Calculated properties

crystal, symmetry, case, method, calculated energy band gap [eV], experiment
orthorhombic InGa4AsSb4, Imm2, -, HISS+SOC, 0.74, -
tetragonal LiSrBi(1 0 0) surface, P4/nmm, 4.8 Å thick layer, PBEsol+D3, 0.45, -
In3Ga2As3Sb2, F222, -, r²SCAN, 0.00, -
CaLaInGa, F-43m, "(110) surface, 10.7 Å film", HSE, 0.00, -
orthorhombic Tl2VCl3F3, Fmm2, -, r²SCAN, 0.66, -
tetragonal ZrTiAg, P4/nmm, -, TM, 0.00, -
orthorhombic SrScAgSSe2, Cmcm, -, DD-r²SCANH, 2.04, -
trigonal InSbSe3, P3m1, "atomically thin sheet, 2-layer", DFT-LDA, 0.46, bulk InSbSe3 (Pnma): band gap 0.92 eV (optical measurement)
rhombohedral SrNiAl2(11-20) surface, R-3m, 10.4 Å thick layer, HSE, 0.00, -
monoclinic Ti4PbSiN2, P2/m, -, BEEF-vdW, 0.00, -
trigonal Ba2SrSb2, P-3m1, -, TASK, 1.25, -
orthorhombic V3FeN, Cmcm, -, AM05, 0.00, -